Cs2S (Pnma): calculated and measured properties

Cohesive energy
- calculated, r²SCAN: 2.66 eV/atom
- calculated, GGA-PBE: 2.5 eV/atom
- calculated, r²SCAN+rVV10: 2.82 eV/atom
- expt.: 188.6 kcal/mol, or 2.726 eV per atom (experimental atomization energy per formula unit)
- expt.: 2.74 eV per atom (heats of formation)
- expt.: 191 kcal/mol, or 2.76 eV per atom (298 K)

Density
- calculated, r²SCAN+U+rVV10: 4.23 g/cm³
- calculated, r²SCAN: 4.05 g/cm³
- calculated, GGA-PBE: 3.9 g/cm³
- calculated, HSE: 3.994 g/cm³
- calculated, r²SCAN+rVV10: 4.23 g/cm³
- calculated, GGA-PBEsol: 4.258 g/cm³
- expt.: 4.19 g/cm³ (direct density measurement)
- expt.: 4.15 g/cm³ (pycnometric)

Volume
- calculated, HSE: 41.29 Å³/atom
- calculated, GGA-PBEsol: 38.53 Å³/atom
- calculated, r²SCAN+rVV10: 38.98 Å³/atom
- calculated, PET-OMat-S (machine-learned potential): 42.4 Å³/atom
- calculated, r²SCAN+U+rVV10: 38.98 Å³/atom
- calculated, PET-OMAD-S (machine-learned potential): 38.32 Å³/atom
- calculated, r²SCAN: 40.7 Å³/atom
- calculated, GGA-PBE: 42.3 Å³/atom
- expt.: 39.93 Å³/atom (diffraction)

Bulk modulus
- calculated, r²SCAN+U+rVV10: 17 GPa
- calculated, r²SCAN+rVV10: 17.1 GPa
- expt.: 6.7 GPa

Formation energy
- calculated, r²SCAN+U+rVV10: -1.279 eV/atom
- calculated, r²SCAN+rVV10: -1.279 eV/atom
- calculated, GGA-PBE: -1.004 eV/atom
- calculated, r²SCAN: -1.224 eV/atom
- expt.: -339 kJ/mol, or -1.17 eV/atom (formation enthalpy, 298 K)
- expt.: -87 kcal/mol, or -1.26 eV/atom (formation enthalpy, 298 K)
- expt.: -360 kJ/mol, or -1.24 eV/atom (formation enthalpy, 298 K)
- expt.: -359.8 kJ/mol, or -1.243 eV/atom (formation enthalpy, 298.15 K, National Bureau of Standards evaluated thermochemical table)